Computed values

1. CdZnSe2 in R3m, (11-20) surface, t_film = 8.3 Å: HSE06 computed lowest direct bandgap 2.509 eV [observed: bulk CdZnSe2 (alloy, F-43m): band gap = 2.1 eV (experimental value quoted from Adachi's 2009 compilation)]
2. ScPtAg in P4/nmm: HSEsol+SOC computed energy band gap 0.0 eV
3. RhNiCu6 in P4/mmm, Fe substituting for Cu (next to 8 Cu and 4 Rh), 1 in 24: PET-OMat-S (machine-learned potential) energy of substitution -0.2 eV
4. TiTa2NbC4 in P4/mmm, (110) surface, 11.0 Å film: r²SCAN mean nearest-neighbor separation 2.146 Å, z_max − z_min of the slab's atomic positions 9.086 Å, minimum distance between any two atoms 2.075 Å